Calculated properties

crystal, symmetry, system, theory, remark, result, lab value
Co2PdPt5, I4/mmm, -, AM05, -, electronic DOS in a window of about ±0.2 eV centered on the Fermi energy 1.464 states/eV per atom; spin polarization near E_F -48.77 %; maximum site-projected spin moment 1.956 Bohr magnetons, -
A15 Ta3Au, Pm-3n, -, MACE-MPA-0 (machine-learned potential), -, average volume per atom 17.4 Å3/atom, volume = 17.78 Å³/atom (diffraction)
MgSc2Rh, P4mm, at p = 6 GPa, HISS, without LO-TO splitting, top zone-centre optical mode 334 cm⁻¹, -
ZnGePAs, R3m, -, PET-OMAD-S (machine-learned potential), -, average volume per atom 21.1 Å3/atom, -
K4Na4SOSe2, I4mm, -, Hartree-Fock, -, average volume per atom 28.1 Å3/atom, -
Sb2OSe2, Cmc21, -, LDA, -, average volume per atom 22.4 Å3/atom, -
WZrS2Se2, P3m1, under biaxial strain of -0.8% in the (0001) plane, BEEF-vdW, -, average volume per atom 22.9 Å3/atom, -
Sr2CrNbO6, C2/m, +1% uniaxial strain along [010], r2SCAN, not the ground state, maximum site-projected spin moment 2.484 Bohr magnetons; energy difference ΔE with respect to the unstrained lattice 0.995 meV/atom; longitudinal stress in uniaxial tension (+) or compression (−) 2.608 GPa, -
Cs2InSb, Amm2, -, PBEsol+D3(BJ), -, calculated bandgap energy 0.16 eV, -
TaMoNiAl, F-43m, -, PET-OMat-S (machine-learned potential), -, compression modulus 184 GPa, -
CdAlNO, Pmc21, on the lattice of ZnAlNO, PBEsol, without LO-TO splitting, top zone-centre optical mode 916 cm⁻¹, -
SrAg2Se2, P-3m1, -, LDA, -, lowest zone-center optical phonon frequency (negative if imaginary) 58.53 cm⁻¹, -
CaLaZnCu, P3m1, -, vdW-DF-C09, -, average volume per atom 25.0 Å3/atom, -
NaLiSe, P4/nmm, -, PET-OMAD-S (machine-learned potential), without LO-TO splitting, top zone-centre optical mode 400 cm⁻¹, -
Na2BaSrSb2, P-4m2, -, r²SCAN+D3(BJ), without LO-TO splitting, top zone-centre optical mode 165 cm⁻¹, -
Zr4CuPdAs6, I-42m, -, PBEsol+DMFT, -, largest screened d-shell local moment in the paramagnetic phase 0.025 Bohr magnetons; max. instantaneous d moment 0.812 Bohr magnetons; quasiparticle mass enhancement 1.005, -
SrO2, I4/mmm, -, r2SCAN, -, lattice constant a 3.538 Å; theoretical density 4.755 g/cm^3; mean nearest-neighbour distance 1.857 Å; average distance from Sr to its 10 nearest neighbors 2.607 Å, "a = 3.568, c = 6.616 Å (tetragonal), density = 4.78 g/cm³"
MnNi2Ga, Fm-3m, -, r²SCAN+rVV10, -, average volume per atom 11.9 Å3/atom, -
Cs2Cd2SSe2, C2/m, -, r2SCAN, -, average volume per atom 33.9 Å3/atom, -
HfPtCu2, P4/mmm, -, SevenNet-l3i5 (machine-learned potential), -, ΔE_f -0.42 eV atom⁻¹, -
Al4SbAsBi2, I-4, same cell size and shape as Ga4SbAsBi2, r2SCAN, -, calculated bandgap energy 0.95 eV, -
YCuSnSe2S, Cc, under biaxial strain of +1.2% in the (100) plane, optB86b-vdW, -, "calculated direct gap E_g,dir 1.365 eV", -
Al4SiGe3P4, Cm, "(001) biaxial strain, ε_∥ = +2%, ε_⊥ = 0", PBEsol+D3, -, "calculated direct gap E_g,dir 0.526 eV", -
MnAlPb, Pnma, -, HSE06, -, calculated bandgap energy 0.00 eV, -